{"formula": "Na5VO8S", "sg": "Pmn21", "xc": "r2SCAN meta-GGA", "cell volume per atom [A^3/atom]": 15.3}
{"formula": "Cr2ScRb4F12", "sg": "Cm", "xc": "r²SCAN+U", "cell volume per atom [A^3/atom]": 15.5}
{"formula": "NiCs2As2", "sg": "Cmcm", "xc": "r2SCAN meta-GGA", "cell volume per atom [A^3/atom]": 34.1}
{"formula": "Sn2V6HfGe4", "sg": "P6/mmm", "xc": "r2SCAN meta-GGA", "cell volume per atom [A^3/atom]": 16.1}
{"formula": "CrCaNaH6", "sg": "F-43m", "xc": "r2SCAN meta-GGA", "cell volume per atom [A^3/atom]": 10.5}
{"formula": "MoAgNaO4", "sg": "C2/c", "xc": "r2SCAN meta-GGA", "cell volume per atom [A^3/atom]": 15.4}
{"formula": "SnPt3Ca6", "sg": "P63mc", "xc": "DFT (PBE)", "cell volume per atom [A^3/atom]": 26.3}
{"formula": "Tl2NaO2F3", "sg": "R-3m", "xc": "r²SCAN+rVV10", "cell volume per atom [A^3/atom]": 16.0}
{"formula": "Ni2O5S", "sg": "I41/amd", "xc": "PBE+U", "cell volume per atom [A^3/atom]": 11.4}
{"formula": "Ir6Nb7B7", "sg": "P-6", "xc": "DFT (PBE)", "cell volume per atom [A^3/atom]": 12.5}
{"formula": "Al3Ag4Pd2Li3", "sg": "I4/mmm", "xc": "r2SCAN meta-GGA", "cell volume per atom [A^3/atom]": 14.8}
{"formula": "Ag2CuF4", "sg": "Cmce", "xc": "r2SCAN meta-GGA", "cell volume per atom [A^3/atom]": 13.1}
{"formula": "ZrCuNaS3", "sg": "Cmcm", "xc": "r²SCAN+rVV10", "cell volume per atom [A^3/atom]": 19.1}
{"formula": "half-Heusler SnCoNb", "xc": "r2SCAN meta-GGA", "cell volume per atom [A^3/atom]": 17.4, "lab value": "volume 17.57 Å³/atom (diffraction)"}
{"formula": "MnZn2As2", "sg": "I-42m", "xc": "r²SCAN+rVV10", "cell volume per atom [A^3/atom]": 20.1}
{"formula": "Cu3K3As2", "sg": "R-3m", "xc": "HSE06 hybrid DFT", "cell volume per atom [A^3/atom]": 25.3}
{"formula": "WHgBa2O6", "sg": "Fm-3m", "xc": "r²SCANh", "cell volume per atom [A^3/atom]": 15.0}
{"formula": "Ti2N2IBr", "sg": "P2/c", "xc": "r²SCAN+rVV10", "cell volume per atom [A^3/atom]": 19.8}
{"formula": "TiP", "sg": "P63/mmc", "xc": "r2SCAN meta-GGA", "cell volume per atom [A^3/atom]": 15.5}
{"formula": "PdSrSi", "sg": "P213", "xc": "r2SCAN meta-GGA", "cell volume per atom [A^3/atom]": 23.2}
{"formula": "MnBaO2Cl", "sg": "Cmcm", "xc": "r²SCAN+U", "cell volume per atom [A^3/atom]": 20.7}
{"formula": "Zr2Cs3Cl9", "sg": "R-3c", "xc": "r²SCAN+rVV10", "cell volume per atom [A^3/atom]": 29.6}
{"formula": "UThN2", "sg": "R-3m", "xc": "DFT (PBE)", "cell volume per atom [A^3/atom]": 15.8}
{"formula": "Rh3Te4", "sg": "Fd-3m", "xc": "DFT (PBE)", "cell volume per atom [A^3/atom]": 24.1}